OS$_{6}$Sn$_{2}$Sr$_{2}$Zn [P$\bar{4}$2$_{1}$m, No. 113] / r2SCAN0 / average volume per atom 24.8 Å3/atom
C40 Si$_{2}$V [P6$_{4}$22, No. 181] / hybrid DFT (HSE06) / average volume per atom 12.4 Å3/atom; vs lab value: volume 12.82 Å³/atom (diffraction)
Yb2Ti2O7 [Fd-3m] / BEEF-vdW / average volume per atom 12.0 Å3/atom; vs lab value: volume 11.68 Å³/atom (diffraction)
tetragonal Si$_{2}$W [I4/mmm, No. 139] / PBE0 / average volume per atom 13.3 Å3/atom; vs lab value: volume 13.48 Å³/atom (diffraction)
A15 GeNb$_{3}$ / DFT (LDA) / average volume per atom 16.3 Å3/atom; vs lab value: volume 17.25 Å³/atom (diffraction)
cubic Laves phase Ir$_{2}$Nd / HSE06+D3 / average volume per atom 17.7 Å3/atom; vs lab value: volume 18.33 Å³/atom (diffraction)
GaKSe$_{4}$Sn [I222, No. 23] / BEEF-vdW / average volume per atom 34.1 Å3/atom
YCo3B2 [P6/mmm] / DFT (PBEsol) / average volume per atom 10.5 Å3/atom; vs lab value: volume 11.18 Å³/atom (diffraction)
cubic Nb$_{3}$Sn / optB86b-vdW / average volume per atom 18.4 Å3/atom; vs lab value: volume 18.42 Å³/atom (diffraction)
MnP-type GePt [Pnma, No. 62] / DFT (PBEsol) / average volume per atom 16.2 Å3/atom; vs lab value: volume 16.08 Å³/atom (diffraction)
B19 PtTi / LAK / average volume per atom 15.9 Å3/atom; vs lab value: PtTi (Pm-3m): volume 16.26 Å³/atom (diffraction)
beta-AlF$_{6}$K$_{3}$ / LAK / average volume per atom 14.8 Å3/atom
scheelite-type BaO$_{4}$W / LAK / average volume per atom 17.1 Å3/atom
NiPS$_{3}$ [C2/m, No. 12] / vdW-DF-cx / average volume per atom 17.8 Å3/atom
Rh$_{2}$SnTi [I4/mmm, No. 139] / optB86b-vdW / average volume per atom 15.5 Å3/atom
half-Heusler MnNiSb [F$\bar{4}$3m, No. 216] / DFT (LDA) / average volume per atom 15.9 Å3/atom; vs lab value: volume 17.35 Å³/atom (diffraction)
rock-salt SrO [Fm-3m] / HSEsol / average volume per atom 16.6 Å3/atom; vs lab value: volume 17.18 Å³/atom (diffraction)
antifluorite ORb$_{2}$ [Fm$\bar{3}$m, No. 225] / hybrid DFT (HSE06) / average volume per atom 25.9 Å3/atom; vs lab value: volume 25.52 Å³/atom (diffraction)
hexagonal Na3Sb [P63/mmc] / optB86b-vdW / average volume per atom 29.1 Å3/atom; vs lab value: volume 29.48 Å³/atom (diffraction)
In2Te3 [Imm2] / vdW-DF3-opt2 / average volume per atom 35.9 Å3/atom; vs lab value: In2Te3 (F-43m): volume 35.18 Å³/atom (diffraction)
iridarsenite (As$_{2}$Ir) / MS2 / average volume per atom 17.2 Å3/atom; vs lab value: volume 17.34 Å³/atom (diffraction)
Fe$_{3}$Y [R$\bar{3}$m, No. 166] / DFT (PBEsol) / average volume per atom 14.2 Å3/atom
AlB2-type B$_{2}$Cr / LAK / average volume per atom 8.0 Å3/atom; vs lab value: volume 7.82 Å³/atom (diffraction)
RbSn2Br5 [I4/mcm] / r2SCANh / average volume per atom 33.8 Å3/atom
AlC$_{3}$Ta$_{4}$ MAX phase / B3LYP / average volume per atom 13.0 Å3/atom; vs lab value: volume 12.64 Å³/atom (293 K, diffraction)
RTA (AsO$_{5}$RbTi) / HSE06+D3 / average volume per atom 14.5 Å3/atom; vs lab value: volume 14.90 Å³/atom (295 K, diffraction)
Mn$_{3}$S$_{12}$Sb$_{4}$Sm$_{2}$ [C2/m, No. 12] / optB86b-vdW / average volume per atom 21.4 Å3/atom; vs lab value: volume 22.05 Å³/atom (293 K, diffraction)
CaF$_{3}$Rb [Pm$\bar{3}$m, No. 221] / vdW-DF2 / average volume per atom 18.5 Å3/atom; vs lab value: volume 17.56 Å³/atom (diffraction)
LiOH [P4/nmm] / hybrid DFT (HSE06) / average volume per atom 9.4 Å3/atom; vs lab value: volume 9.08 Å³/atom (diffraction)
AlI$_{3}$ [P2$_{1}$/c, No. 14] / r2SCAN0 / average volume per atom 45.2 Å3/atom; vs lab value: volume 41.17 Å³/atom (diffraction)
monoclinic MoO$_{2}$ / revPBE+D3 / average volume per atom 11.0 Å3/atom; vs lab value: volume 10.83 Å³/atom (diffraction)
spinel CdEr$_{2}$S$_{4}$ / revPBE+D3 / average volume per atom 24.2 Å3/atom; vs lab value: volume 24.42 Å³/atom (diffraction)